According to r2SCAN+SOC, As incorporated on the Au sublattice (AsAu) in B11 TiAu (P4/nmm) (1/16 substitution) (remark: doubtful: it includes the strain energy of another functional's geometry) has a ΔE$_{sub}$ of 0.07 eV.

According to GGA-PBEsol, a (11-20)-oriented surface of vanadium trioxide (V$_2$O$_3$) (R-3) (film 7.2 angstroms in thickness) (remark: doubtful: the gap is so narrow that the bands may be crossed or inverted) has a calculated energy gap of 0.03 eV. When bulk V2O3 (C2/c) is measured, the band gap is 0.6 eV (at an unstated temperature).